compound; space group; system; measured; theory; remark; result
Sc₂Ge₂O₅; #164; -; -; r2SCAN+rVV10; -; ΔE_f -2.32 eV atom⁻¹
TiTaAl₆; #65; +3% (001) biaxial strain, out-of-plane dimension fixed; -; LDA; -; "mean nearest-neighbor separation 2.674 angstrom; d_min(Ta–first shell) 2.678 angstrom; longest Ta bond length in the first coordination shell 2.912 angstrom"
TaMoTe₄; #187; -; -; rev-vdW-DF2; -; atomic volume 26.1 A^3/atom
4H-SiC; #186; -; formation enthalpy = -66.6 kJ/mol, or -0.345 eV/atom (4H); LDA; -; ΔE_f -0.28 eV atom⁻¹
AlTaO4; I41/a; -; -; PBEsol; -; ΔE_f -2.99 eV atom⁻¹
NaCaMnF₆; #15; -; -; PBE+U; -; magnetic moment per atom 0.44 μB/atom
Ba₂ZrPbO₆; #225; -; -; LAK; doubtful; harmonic mean of the directional hole effective masses 1.329 mₑ
hexagonal FeTe; #194; -; FeTe (P4/nmm): ordered moment = 2.3 μB (for Fe, approximate); HSE06; -; highest spin moment of any atom 2.851 μ_B
GdYSi₄; #119; shear strain of +3.38% between the [001] and [100] directions; -; PBEsol; -; magnetic moment per atom 1.13 μB/atom
V3PdCu3In; P4mm; -; -; LDA; -; DOS near E_F (about ±0.2 eV) 0.764 states/eV per atom
Ti₂WN₃; #164; -; -; r2SCAN; -; DOS near E_F (about ±0.2 eV) 0.454 states/eV per atom
AgGaSn; #107; (001)-plane biaxial strain: +2%; -; r2SCAN; -; DOS near E_F (about ±0.2 eV) 0.382 states/eV per atom
Heusler LuCu₂In; -; -; volume = 17.24 Å³/atom (diffraction); r2SCAN; -; atomic volume 17.2 A^3/atom
ThGa₂; #191; +1.5% (0001) biaxial strain, out-of-plane dimension fixed; -; PBEsol; -; lowest zone-center optical phonon frequency (negative if imaginary) 33.24 1/cm
TiVO4; I-4m2; +1.5% biaxial strain in the (110) plane; -; PBEsol; -; out-of-plane strain ε_⊥ for the (110) orientation -1.573 %
HfZrSn₂Se₈; -; sheet; -; rSCAN; -; work function 6.04 eV
In₂PAs; #115; +2% strain along the [001] axis, no transverse cell relaxation; -; PBEsol; -; lowest zone-center optical phonon frequency (negative if imaginary) 57.65 1/cm
AgCuIn2Se4; I-4; -; -; PBEsol; -; ΔE_f -0.39 eV atom⁻¹
IrNi₃Si₈; #123; -; -; r2SCAN; -; "volumetric mass density 6.069 g/cm^3; mean nearest-neighbor separation 2.343 angstrom; a 3.868 angstrom; unit-cell parameter c 10.84 angstrom; average Ir-site bond length (8 nearest neighbors) 2.436 angstrom"
zinc-blende InP; F-43m; +2% biaxial strain in the (001) plane; unstrained InP (sphalerite, F-43m): band gap = 1.35 eV (at Γ); rev-vdW-DF2; -; calculated minimum vertical band gap 0.183 eV
face-centered cubic Mo; -; -; -; PBEsol; -; "DOS near E_F (about ±0.2 eV) 1.224 states/eV per atom; mean Fermi velocity ⟨v_F⟩ 5.559 10⁵ m/s"
Be₃HgO₄; #121; -; -; r2SCAN+rVV10; -; calculated minimum vertical band gap 2.287 eV
Ti₂TaNbW₄; #10; -0.75% uniaxial deformation along [100]; -; PET-OMat-S (machine-learned potential); -; "strain energy 0.448 meV per atom; axial stress under uniaxial loading (tensile positive) -1.175 GPa"
PtPb₂; #164; -; -; PBE+D3(BJ); -; compression modulus 51 GPa